Simulation summary

[r²SCAN] cubic MgAg₂Al (space group #225): density = 6.600 g/cm³, mean distance to the nearest neighbour = 2.794 Å, lattice constant a = 6.453 Å, mean distance from the Al site to its 8 nearest neighbours = 2.794 Å
[PET-MAD-S 1.6 (machine-learned potential)] triclinic In₂Ga₅As₇ (space group #1), (100) biaxial strain, ε = +1.2%: energy relative to the unstrained cell = 2.871 meV/atom, mean in-plane stress, positive in tension = 1.483 GPa
[LDA] rutile-type WO₂, (001) biaxial strain, ε = -1.2%: volume = 10.6 Å³/atom; vs measured: unstrained WO2 (P21/c): volume = 11.09 Å³/atom (diffraction)
[GGA-PBE] monoclinic In₃Li₅O₄ (space group #12): mean distance from the Li site to its 2 nearest neighbours = 1.893 Å
[LDA] BaFCl (space group F-43m), on the lattice of SrFCl: lowest optical phonon at the zone centre (negative if imaginary) = 181.7 cm⁻¹
[GGA-PBEsol] cubic perovskite KTaO₃, +1.5% uniaxial strain parallel to [110]: energy relative to the unstrained cell = 2.365 meV/atom, uniaxial stress, positive in tension = 4.199 GPa
[rigid-ion Morse (force field)] Ruddlesden-Popper Ba2ZrO4 (space group I4/mmm): bulk modulus = 111 GPa
[PET-OMAD-S+D3(BJ) (machine-learned potential)] Ga4Te2SeS (space group Cm): lowest optical phonon at the zone centre (negative if imaginary) = 47.55 cm⁻¹
[GGA-PBE] monoclinic CaGa₄O₇ (space group #15), (001) biaxial strain, ε = -2%: energy relative to the unstrained cell = 6.371 meV/atom, mean in-plane stress, positive in tension = -3.745 GPa
[GGA-PBEsol] Ti2V2Si3Ge (space group Pm): density of states within about 0.2 eV of the Fermi level = 0.718 states/eV per atom
[GGA-PBE] monoclinic MnFe₅Co (space group #8), (100) biaxial strain, ε = +1.5%: longest distance from Co to its first shell of neighbours = 2.492 Å, strain normal to the (100) plane = -0.923 %
[revPBE+D3(BJ)] B3 ZnO: theoretical smallest direct gap = 0.712 eV; vs measured: band gap = 3.27 eV (zinc blende)